Computed values

HfReSe$_{2}$Te$_{2}$ [P$\bar{6}$m2, no. 187] was studied in hybrid DFT (HSE06) (remark: doubtful: it includes the strain energy of another functional's geometry), where its heat of formation equals -0.36 eV per atom.
PdSi [P4/nmm, no. 129] was studied in HSEsol+SOC (remark: without LO-TO splitting), where its highest phonon wavenumber at q = 0 (without LO–TO splitting) equals 371 1/cm.
Within DFT-PBEsol, MnCoAl [P4/nmm, no. 129] is found to have a cell volume per atom of 11.2 Å^3/atom.
Within BEEF-vdW, TiSeTe [P-3m1] (on the lattice of HfSeTe) (remark: doubtful) is found to have a N(E) within ~0.2 eV of E$_{F}$ of 0.527 states/eV per atom.
TiRu$_{2}$ [Cmmm, no. 65] was studied in PET-OMat-S (machine-learned potential) (remark: without LO-TO splitting), where its highest phonon wavenumber at q = 0 (without LO–TO splitting) equals 240 1/cm.
Within HSE06+BSE, RbCaCO$_{3}$F [P$\bar{6}$m2, no. 187] is found to have an E$_{B}$ of the lowest-lying direct exciton of 2.037 eV and a refractive index at λ = 589 nm from the Bethe–Salpeter equation of 1.660.
Within DFT (LDA), MgYSn$_{2}$ [P4/mmm, no. 123] is found to have a lowest Γ-point phonon frequency excluding acoustic modes (imaginary reported as negative) of 86.64 1/cm.
CdScAu$_{2}$Si$_{2}$ [P$\bar{6}$m2, no. 187] was studied in PET-OMAD-S (machine-learned potential), where its heat of formation equals -0.46 eV per atom.
K$_{2}$GeCl$_{6}$ [I4/m, no. 87] was studied in GW (G0W0@PBEsol), where its calculated lowest direct band-gap energy E$_{dir}$ equals 4.597 eV.
Experimentally, VF5 (Pnma) at ambient pressure has a volume of 14.16 Å³/atom (diffraction). Within rVV10, VF$_{5}$ [Cc, no. 9] (pressurized to 2 GPa) (remark: doubtful: two programs disagree under rVV10) is found to have a cell volume per atom of 12.7 Å^3/atom.
Within r2SCAN+rVV10, Sn2TiSiO6 [R3] is found to have a lowest Γ-point phonon frequency excluding acoustic modes (imaginary reported as negative) of 117.4 1/cm.
YZn$_{2}$ [P$\bar{6}$2m, no. 189] was studied in DFT-PBEsol, where its compression modulus equals 75 GPa.
Within DFT (r2SCAN), In5P3AsSb [R3m] (remark: doubtful) is found to have a mean κ$_{lat}$ (T = 300 K) of 12.35 W/m·K, a κ$_{L}$ along the c axis at 300 K of 7.918 W/m·K and a κ$_{l}$,avg (300 K, no isotope scattering) of 12.38 W/m·K.
Within HSEsol, CdZnSnSe4 [I-4] (-1% biaxial strain in the (001) plane) is found to have a calculated lowest direct band-gap energy E$_{dir}$ of 1.687 eV.
ZrSnPtS6 [P3m1] (+0.75% shear strain between [11-20] and [1-100]) was studied in rev-vdW-DF2, where its E(ε) − E(0) equals 0.214 meV per atom and its shearing stress (τ) equals 0.428 GPa.
Hf2NbSe2Te4 [P3m1] (+1.5% uniaxial strain along [11-20]) was studied in r2SCAN+D3(BJ), where its lattice parameter a equals 3.798 angstrom, its unit-cell parameter c equals 19.80 angstrom, its crystallographic density D$_{x}$ equals 7.441 g/cm^3, its avg. NN distance r$_{NN}$ equals 2.778 angstrom, its minimum first-shell distance around Se equals 2.674 angstrom and its maximum distance from Se to its first-shell neighbors equals 2.688 angstrom.
Within vdW-DF-cx, Nb2CP2 [C2/m] is found to have a cell volume per atom of 13.8 Å^3/atom.
Within SCAN, B$_{3}$As$_{2}$Sb [I$\bar{4}$m2, no. 119] (applied [001]–[110] shear of +6.75%) is found to have an E(ε) − E(0) of 28.86 meV per atom and a shearing stress (τ) of 9.102 GPa.
Within GFN1-xTB (tight binding), SnGeSi$_{4}$ [P3m1, no. 156] (remark: without LO-TO splitting) is found to have a highest phonon wavenumber at q = 0 (without LO–TO splitting) of 473 1/cm.
NbAu$_{4}$ [I4/m, no. 87] was studied in optB88-vdW, where its calculated electronic band gap equals 0.00 eV.
CaTi$_{2}$Cu$_{3}$ [P4/mmm, no. 123] (with the lattice vectors of CaTi$_{2}$Ir$_{3}$) was studied in hybrid DFT (HSE06), where its calculated electronic band gap equals 0.00 eV.
Cu$_{4}$Zn$_{2}$SiGeS$_{8}$ [Pm, no. 6] was studied in hybrid DFT (HSE06), where its heat of formation equals -0.65 eV per atom.
Within DFT (r2SCAN), ZnGa$_{2}$ [Fm$\bar{3}$m, no. 225] (remark: doubtful) is found to have a N(E) within ~0.2 eV of E$_{F}$ of 0.322 states/eV per atom and a mean carrier speed at the Fermi energy of 13.38 10⁵ m/s.
WV2Si6 [C222] was studied in DFT (r2SCAN), where its calculated electronic band gap equals 0.00 eV.